Calculated properties

* (001) Li3Zn2In3Se4S4 surface (space group P21/m): r2SCAN+rVV10 IE (semilocal DFT) 6.64 eV, electron affinity (semilocal DFT) 4.79 eV
* K2AgSbS3 (space group P213), (100) surface: r2SCAN+rVV10 E_surf 0.35 J/m2
* NaGaGeO4 (space group R3): derived from the study of a defect (r2SCAN, against HSE06's band edges), and from the study of self-trapping (r2SCAN, with the carrier's self-interaction removed) energy cost of replacing a hole with a proton -1.53 eV
* NbWC (space group P3m1): DFT (r2SCAN) total magnetic moment per atom 0.00 μB per atom
* IrOsSbTeSeS (space group Pc): DFT (r2SCAN) formation energy from the elements -0.34 eV per atom
* RbAg2TaTe4 (space group I-42m): hybrid DFT (HSE06) theoretical direct gap E_g^dir 0.51 eV, theoretical E_gap with SO coupling 0.47 eV
* PmCd2F7 (space group I4/m): hybrid DFT (HSE06) (remark: 4f levels left out) theoretical direct gap E_g^dir 6.17 eV, theoretical E_gap with SO coupling 6.12 eV
* (110) Cu2HfI6 surface (space group P-1): r2SCAN+rVV10 ionisation energy 5.91 eV
* MgSc6C2O6 (space group Fm-3m): a learned potential, at 300 K with vibrations, on a structure that the potential relaxed and DFT didn't volume at 300 K from a machine-learned potential including vibrational effects 11.82 Å3/atom
* orthorhombic lanthanum scandate (space group Pnma), Hf on the Sc site: a hydrogen-like model (on r2SCAN's band mass) (remark: a hydrogen-like estimate) donor level below the CBM (HSE06) 0.02 eV, HSE06 energy separation between the deepest defect level and the nearest band edge 0.02 eV
* γ-In2Se3 (space group P61): r2SCAN+rVV10 formation energy from the elements -0.67 eV per atom; vs experiment: In2Se3 (phase not stated): formation enthalpy -326.4 kJ/mol, or -0.6766 eV/atom (298.15 K)
* CaScAl3O7 (space group P-1): a calculation of effective masses (r2SCAN on HSE06's structure, without spin-orbit coupling) ⟨m_h*⟩ 6.81 m0, hole effective mass in the lightest direction 4.13 m0, m_h* along the heaviest direction 15.79 m0, hole density-of-states effective mass 9.30 m0, splitting between the top two valence bands at the VBM 0.15 eV, smallest separation ΔE_min to the next band for near-edge hole states 0.01 eV
* Sc2HfWOs4 (space group R-3m): DFT (r2SCAN) theoretical band gap 0.00 eV
* Hf3Ti3In2B (space group P-62m): DFT-PBEsol total magnetic moment per atom 0.00 μB per atom
* CsBa4LaSi6 (space group Pmmn): r2SCAN+rVV10 mass per unit volume 4.42 g/cm3, energy relative to the most stable decomposition products 59 meV atom⁻¹, E_coh 4.06 eV per atom, Fermi-level density of states 0.26 per eV per atom
* (100) Fe3NiAl4 surface (space group Pmma): DFT (r2SCAN) vacuum work function 4.63 eV
* CsLi2Au4 (space group P4/mmm): DFT-PBEsol mass per unit volume 10.43 g/cm3, energy relative to the most stable decomposition products 49 meV atom⁻¹, Fermi-level density of states 0.22 per eV per atom
* CaGeO3 perovskite (space group Pnma): DFT-PBEsol bulk modulus B 184 GPa; vs experiment: bulk modulus 194.6 GPa (ultrasonic interferometry with synchrotron X-rays)
* RhOs3Te8 (space group R-3), (01-12) surface: DFT (r2SCAN) E_surf 1.05 J/m2
* potassium pentafluoroaluminate (K2AlF5) (space group P4/mmm): DFT (r2SCAN) volume per atom 16.1 Å3/atom; vs experiment: volume 16.45 Å³/atom (diffraction)
* ordered LaIn0.5Al0.5O3 (space group P21/c), neutral vacancy on the O sublattice: hybrid DFT (HSE06) vacancy-induced change in total magnetic moment 0.00 μB
* Li2CaMgAl2N4 (space group Pc): an estimate of Ce³⁺'s light (r2SCAN+U ΔSCF and a learned potential's force constants, scaled to measurement) estimated Ce³⁺ 5d→4f emission energy 1.69 eV
* Ba4Sr5B6N12 (space group P-43m): DFT (r2SCAN) bulk modulus B 71 GPa
* MnTa2F12 (space group R-3): optB86b-vdW formation energy from the elements -3.17 eV per atom